Computed values

gallium aluminum nitride (GaAl3N4) [P3m1, No. 156], neutral Ga antisite on the Al site (site 1 of 3), periodic cell with 32 atoms by PBEsol -> average outward breathing displacement of the defect's nearest neighbours 0.042 Å, maximum displacement of a host atom from its unrelaxed position 0.053 Å
YGe2SbTe5 [P3m1, No. 156] by rVV10 -> computed largest energy gap near the Fermi level 0.499 eV, computed gap between the highest occupied and lowest unoccupied levels 0.499 eV
zinc-blende GaN [F-43m] by PBEsol -> aggregate compressional wave velocity VP 7.342 km/s, shear sound speed (polycrystalline) 4.170 km/s, Debye temperature derived from elastic moduli 613.9 K; vs experimental value: GaN (P63mc): longitudinal speed of sound = 7.8 km/s (from the single-crystal elastic constants), transverse speed of sound = 4.444 km/s (single crystal, average of measured single-crystal elastic constants); GaN (wurtzite, P63mc): Debye temperature = 600 K
Al-Co-Ru compound Al4CoRu3 [Im-3m, No. 229] by RPBE -> AlRu–AlCo mixing energy (Pm-3m endmembers as reference) -0.909 meV/atom